VNiAs (space group #189)
functional: MS2
remark: doubtful: it includes the strain energy of another functional's geometry
ΔE$_f$: -0.46 eV/atom

Ba$_3$SrCa$_4$Sn$_4$ (space group #6)
functional: PBEsol
ΔE$_f$: -0.72 eV/atom

TiAuGa (space group #216)
functional: PBEsol
ΔE$_f$: -0.43 eV/atom

CsNbOBrCl$_3$ (space group #1)
functional: r2SCAN
ΔE$_f$: -2.01 eV/atom

Cs4Br3I (space group Cmmm)
functional: WC
remark: doubtful: it includes the strain energy of another functional's geometry
ΔE$_f$: -1.85 eV/atom

Zn3S2Te (space group R3m)
functional: LDA
remark: doubtful: it includes the strain energy of another functional's geometry
ΔE$_f$: -0.63 eV/atom

Cs$_2$AuAs (space group #63)
functional: PBEsol
ΔE$_f$: -0.49 eV/atom

AuPd$_3$In$_2$ (space group #38)
functional: HSE06
ΔE$_f$: -0.61 eV/atom

Ge$_3$Si (space group #160)
functional: HSE06
remark: doubtful: it includes the strain energy of another functional's geometry
ΔE$_f$: 0.01 eV/atom

Mo$_3$B$_4$ (space group #71)
functional: r2SCAN
ΔE$_f$: -0.43 eV/atom

MoPtNi2 (space group I4/mmm)
functional: LAK
ΔE$_f$: -0.05 eV/atom

Cu$_2$Ga$_2$Se$_3$S (space group #5)
functional: r2SCAN
ΔE$_f$: -0.61 eV/atom

Sn4SeS5 (space group Pm)
functional: r2SCAN+rVV10
ΔE$_f$: -0.50 eV/atom

RbNaH$_2$I$_4$ (space group #23)
functional: MACE-MPA-0 (machine-learned potential)
ΔE$_f$: -0.83 eV/atom

GaP (space group P-6m2)
functional: HSE06
remark: doubtful: it includes the strain energy of another functional's geometry
ΔE$_f$: 0.16 eV/atom
experimental value: GaP (F-43m): formation enthalpy -103 kJ/mol (from red phosphorus, at 298 K, by solution calorimetry in liquid tin)

Sr$_2$CaAg$_3$ (space group #123)
functional: PBEsol
ΔE$_f$: -0.24 eV/atom

V$_5$Cu (space group #65)
functional: HSE06
ΔE$_f$: 0.06 eV/atom

Ti$_2$NbFe$_2$Pd (space group #139)
functional: GAM
ΔE$_f$: -0.05 eV/atom

La$_3$ScSe$_4$O$_4$ (space group #5)
functional: MACE-MPA-0 (machine-learned potential)
ΔE$_f$: -2.62 eV/atom

AlSc$_2$In$_2$N$_5$ (space group #44)
functional: rev-vdW-DF2
remark: doubtful: it includes the strain energy of another functional's geometry
ΔE$_f$: -0.97 eV/atom

Sn2CGe (space group P3m1)
functional: r2SCAN
ΔE$_f$: 0.64 eV/atom

Mo$_2$PdSi$_3$ (space group #38)
functional: r2SCAN
ΔE$_f$: -0.07 eV/atom

FeMn$_2$CoAl$_2$ (space group #139)
functional: r2SCAN
ΔE$_f$: -0.21 eV/atom

Zr$_2$InN (space group #166)
functional: r2SCAN+rVV10
ΔE$_f$: -1.24 eV/atom

SrPd$_2$Au$_4$ (space group #139)
functional: PBEsol
ΔE$_f$: -0.40 eV/atom

Zr$_3$NbC$_4$ (space group #65)
functional: r2SCAN
ΔE$_f$: -0.99 eV/atom

Zn4Si (space group I4/m)
functional: HSE06
ΔE$_f$: 0.18 eV/atom

Lu4Pt4AlGa (space group C2/m)
functional: PBEsol
ΔE$_f$: -1.11 eV/atom

Zr$_3$S$_3$Se$_2$Te (space group #146)
functional: r2SCAN+D3(BJ)
ΔE$_f$: -1.64 eV/atom

Sn$_2$Ge$_2$SSe$_2$Te (space group #25)
functional: PET-MAD-S 1.6 (machine-learned potential)
ΔE$_f$: -0.22 eV/atom

HfW3Se7Te (space group P3m1)
functional: SCAN
remark: doubtful: it includes the strain energy of another functional's geometry
ΔE$_f$: -0.59 eV/atom

KBaSrLa$_3$Ca$_6$ (space group #107)
functional: r2SCAN
ΔE$_f$: 0.12 eV/atom